DFT results

## Tl2NaIrF6 (space group Fm-3m, cubic)
DD-r²SCANH results
computed Eg (direct): 5.559 eV

## Cs3Rb5Te4 (space group Pm)
DFT-PBEsol results
effective mass of electrons: 0.25 m0

## cobalt digermanide (space group Cmce, orthorhombic), -1.5% isotropic strain within the (001) plane
r²SCAN+SOC results
electronic DOS in a window of about ±0.4 eV centered on the Fermi energy: 0.379 states/eV per atom

## Ta2RuCu (space group Cmmm, orthorhombic)
DFT-PBEsol results
Poisson's ratio (Voigt–Reuss–Hill average): 0.357
isotropic aggregate VP: 4.804 km/s
speed of sound (shear waves, polycrystal): 2.268 km/s
ΘD (elastic): 307.7 K

## hexagonal cadmium(II) selenide, under uniaxial strain of -1.5% in the [11-20] direction
DFT-PBEsol results
lowest zone-center optical phonon frequency (negative if imaginary): 32.31 1/cm

## CrZrAs2 (space group P-3m1, trigonal)
DFT (LDA) results
computed energy band gap: 0.00 eV

## TiAg5 (space group P-62m, hexagonal)
DFT-HSE06 results
computed energy band gap: 0.00 eV

## MgVGe (space group P4/nmm, tetragonal)
DFT-r2SCAN results
electronic DOS in a window of about ±0.2 eV centered on the Fermi energy: 0.497 states/eV per atom
Drude ħω_p (rms average over x, y and z): 3.165 eV
ωp (basal plane): 3.785 eV
intraband plasma frequency ωp (E ∥ c): 1.184 eV
⟨ρλ⟩ (orientational average): 18.54 10⁻¹⁶ Ω m²
ab-plane ρ × λ: 13.33 10⁻¹⁶ Ω m²

## D019 MoIr3, +1.5% isotropic strain within the (0001) plane
DFT-r2SCAN results
cell length a: 5.586 Å
lattice constant c: 4.346 Å
volumetric mass density: 19.02 g cm⁻³
average nearest-neighbor distance: 2.705 Å
shortest Ir nearest-neighbour distance: 2.705 Å
largest Ir–ligand distance in the first coordination shell: 2.796 Å
lab value: unstrained MoIr3 (P63/mmc): a = 5.487, c = 4.385 Å (polycrystal, X-ray powder diffraction)

## Fr2CsAgF6 (space group Fm-3m)
DFT-HSE06 results
remark: doubtful: the run may have ended in a false, metastable or unconverged electronic or spin state; without LO-TO splitting
highest phonon wavenumber at q = 0 (without LO–TO splitting): 364 1/cm

## SnPt4S3Se7 (space group P3m1)
rVV10 results
elastic modulus C33: 37.49 GPa
elastic modulus C44: 17.92 GPa
Poisson's ratio (Voigt–Reuss–Hill average): 0.271

## FeGaSn (space group F-43m)
HSEsol results
remark: not the ground state; doubtful
lowest zone-center optical phonon frequency (negative if imaginary): 159.7 1/cm